compound & space group & system & functional & remark & result & experiment \\
\hline
CuGePS & R3m, No. 160 & - & GW (G0W0 from HSE06) & - & theoretical Eg^dir 0.88 eV & - \\
K₂NpSnBr₈ & P2/m, No. 10 & - & HSE06 & - & theoretical Eg^dir 1.51 eV & - \\
CuGeAsS & R3m, No. 160 & - & GW (G0W0 from HSE06) & - & theoretical Eg^dir 0.53 eV & - \\
LaAuS₂ & Pnnm, No. 58 & - & GW (G0W0 from r²SCAN) & - & theoretical Eg^dir 2.75 eV; theoretical band-gap energy (incl. SOC) 2.45 eV; theoretical SOC-corrected minimum direct gap 2.45 eV & - \\
Ag2InAlO4 & P-3m1 & - & GW (G0W0 from r²SCAN) & - & theoretical Eg^dir 3.20 eV; VBM quasiparticle weight Z 0.76; QP weight at the CBM 0.80; theoretical band-gap energy (incl. SOC) 2.39 eV; theoretical SOC-corrected minimum direct gap 3.18 eV & - \\
ZnRhF₆ & R3̄, No. 148 & - & GW (G0W0 from HSE06) & - & theoretical Eg^dir 3.85 eV; magnitude of the valence-band-edge exchange splitting 0.28 eV; absolute energy difference between the majority- and minority-spin CBMs 2.06 eV & - \\
Cs₈I₃Br₄ & C2/m, No. 12 & - & r²SCAN+rVV10 & - & theoretical Eg^dir 0.67 eV; theoretical band-gap energy (incl. SOC) 0.48 eV & - \\
Ba5NbN4F2 & Amm2 & - & r²SCAN & - & theoretical Eg^dir 0.84 eV & - \\
PbVO₃Cl & Pnma, No. 62 & on the r2SCAN+rVV10 structure & evGW0 & - & theoretical Eg^dir 4.21 eV & band gap = 2.25 eV (powder, diffuse reflectance) \\
normal spinel ZnFe₂O₄ & - & - & B3LYP & - & theoretical Eg^dir 2.81 eV & smallest direct gap = 2.3 eV (spinel, optical) \\
RbAg₂SbS₄ & P3₂21, No. 154 & on the r2SCAN+rVV10 structure & G0W0 from r²SCAN & - & theoretical Eg^dir 2.23 eV & - \\
CsCuS6 & P-1 & on the r2SCAN+rVV10 structure & G0W0 from r²SCAN & - & theoretical Eg^dir 2.36 eV & band gap = 2.2 eV \\
3R delafossite YCuO₂ & - & - & GW (G0W0 from r²SCAN) & - & theoretical Eg^dir 4.32 eV; VBM quasiparticle weight Z 0.69; QP weight at the CBM 0.80; theoretical band-gap energy (incl. SOC) 4.18 eV; theoretical SOC-corrected minimum direct gap 4.29 eV & YCuO2 (phase not stated): optical gap = 3.5 eV \\
Ag₂GeS₃ & Cmc2₁, No. 36 & on the r2SCAN structure & evGW0 & - & theoretical Eg^dir 2.17 eV & smallest direct gap = 2.13 eV (powder, UV-vis diffuse reflectance) \\
Cu₂HgSnSeS₃ & Cm, No. 8 & - & GW (G0W0 from HSE06) & - & theoretical Eg^dir 0.76 eV & - \\
YVO4 & I41/amd & on the r2SCAN structure & G0W0 from PBE & - & theoretical Eg^dir 4.96 eV & optical gap = 4.0 eV (approximate absorption edge) \\
delafossite CuFeO₂ & R3̄m, No. 166 & - & HSE06 & - & theoretical Eg^dir 1.85 eV & - \\
CsCeSe2 & P63/mmc & - & HSE06 & - & theoretical Eg^dir 2.99 eV & - \\
RbCuZrSe3 & Cmcm & on the r2SCAN+rVV10 structure & G0W0 from PBE & - & theoretical Eg^dir 1.18 eV & band gap = 0.95 eV (diffuse reflectance) \\
CsCu₂I₃ & Cmcm, No. 63 & on the r2SCAN+rVV10 structure & G0W0 from r²SCAN, plus r²SCAN's shift by spin-orbit coupling & - & theoretical Eg^dir 3.73 eV & - \\
AgMo(SO₄)₂ & C2/m, No. 12 & - & HSE06 & - & theoretical Eg^dir 3.93 eV & - \\
orthorhombic BiMnO₃ & - & - & r²SCAN+U & - & theoretical Eg^dir 0.50 eV & BiMnO3 (monoclinic distorted perovskite, C2/c): band gap = 0.9 eV (powder, soft X-ray emission and absorption) \\
Cu₂ZnSnSe₃S & P1, No. 1 & - & GW (G0W0 from HSE06) & - & theoretical Eg^dir 1.17 eV; theoretical band-gap energy (incl. SOC) 1.16 eV; theoretical SOC-corrected minimum direct gap 1.16 eV & Cu2ZnSn(S0.25Se0.75)4 (alloy, kesterite, I-4): optical gap = 1.1 eV (film, solar cell absorber, S/(S+Se) ratio by EDS, external quantum efficiency) \\
Ca3ZnPu2N6 & C2/m & - & HSE06 & - & theoretical Eg^dir 2.59 eV & - \\
ThOTe & P4/nmm, No. 129 & on the r2SCAN structure & HLE17 & it relaxed far from the starting structure & theoretical Eg^dir 1.07 eV & optical gap = 1.45 eV (at an unstated temperature, by optical absorption, on a single crystal) \\
ZnInON & Pca2₁, No. 29 & - & GW (G0W0 from r²SCAN) & - & theoretical Eg^dir 1.38 eV; VBM quasiparticle weight Z 0.72; QP weight at the CBM 0.78; theoretical band-gap energy (incl. SOC) 1.38 eV; theoretical SOC-corrected minimum direct gap 1.38 eV & - \\
ceria (CeO₂) & Fm3̄m, No. 225 & on the r2SCAN structure & G0W0 from HSE06 & - & theoretical Eg^dir 3.91 eV & smallest direct gap = 3.27 eV (cubic fluorite, powder, UV-vis absorption) \\
BaCuTeF & P4/nmm & on the r2SCAN structure & G0W0 from r²SCAN & - & theoretical Eg^dir 2.22 eV & band gap = 2.3 eV (P4/nmm, 298 K, bulk) \\
HfZr2Ni4Bi4 & I-42m & - & GW (G0W0 from r²SCAN) & - & theoretical Eg^dir 1.14 eV; VBM quasiparticle weight Z 0.75; QP weight at the CBM 0.72; theoretical band-gap energy (incl. SOC) 0.59 eV; theoretical SOC-corrected minimum direct gap 0.97 eV & - \\
CaZn₂N₂ & P3̄m1, No. 164 & on the r2SCAN structure & G0W0 from PBE & - & theoretical Eg^dir 1.90 eV & band gap = 1.98 eV (trigonal, isostructural to CaMg2N2, ceramic, 10 K, photoluminescence) \\
hexagonal LaBr₃ & - & on the r2SCAN+rVV10 structure & G0W0 from PBE & - & theoretical Eg^dir 5.42 eV & band gap = 5.9 eV \\
C12H6KN4O2S & P21/m & - & HSE06 & - & theoretical Eg^dir 1.16 eV & - \\